DFT results

Within HSE06, monoclinic Mg4AuCu2Al (C2/m, monoclinic) (remark: doubtful) is found to have a calculated band gap Eg of 0.00 eV.
rhombohedral LaCuO3 (R-3c, rhombohedral) (ε_biax = -0.5% in the (0001) plane) was studied in v2-sregTM, where its calculated band gap Eg equals 0.00 eV.
monoclinic Sn4Ge2S3Te3 (P2/m, monoclinic) (P = 3 GPa) was studied in vdW-DF, where its calculated band gap Eg equals 0.00 eV.
triclinic InHO (P-1, triclinic) was studied in vdW-DF2, where its calculated band gap Eg equals 0.00 eV.
Within PBEsol, tetragonal Ba3V2O7 (I4/mmm, tetragonal) (ISPIN = 1) is found to have a calculated band gap Eg of 0.00 eV.
Within HSE06, monoclinic Sr2Cu2ZrSe5 (C2/m, monoclinic) (uniaxially strained by +3% along [010]) is found to have a calculated band gap Eg of 0.75 eV.
thiogallate-type cadmium aluminum sulfide was studied in HSE06@PBE, where its calculated band gap Eg equals 3.85 eV. Experiment gives it a band gap of 4.2 eV (tetragonal, approximate).
Within r²SCAN, MgIn2S4 (I422) (at 4 GPa) is found to have a calculated band gap Eg of 1.25 eV.
rhombohedral LiAgC2N2 (R-3m, rhombohedral) was studied in HSE06, where its calculated band gap Eg equals 2.99 eV.
Within PBEsol, trigonal VMo2Si3C6 (P3m1, trigonal) is found to have a calculated band gap Eg of 0.00 eV.
Within r²SCAN-L, tetragonal TiTa4Cr5 (P4/mmm, tetragonal) is found to have a calculated band gap Eg of 0.00 eV.
beta′-TaRu (uniaxially strained by +0.75% along [001]) was studied in HSE06, where its calculated band gap Eg equals 0.00 eV.
Hf3Nb3Ir2 (Pmm2) was studied in PBEsol, where its calculated band gap Eg equals 0.00 eV.
tetragonal CsSn2Br5 (I4/mcm, tetragonal) (uniaxially strained by +3% along [110]) was studied in PBEsol+D3, where its calculated band gap Eg equals 2.23 eV. In the lab, unstrained CsSn2Br5 (I4/mcm) shows an optical gap of 3.3 eV (powder, diffuse reflectance).
Within PBEsol, orthorhombic Nb3Mo2Ru (Cmmm, orthorhombic) (ε_biax = -1.5% in the (001) plane) is found to have a calculated band gap Eg of 0.00 eV.
cubic Fe2CoGe (F-43m, cubic) was studied in r²SCAN, where its calculated band gap Eg equals 0.00 eV.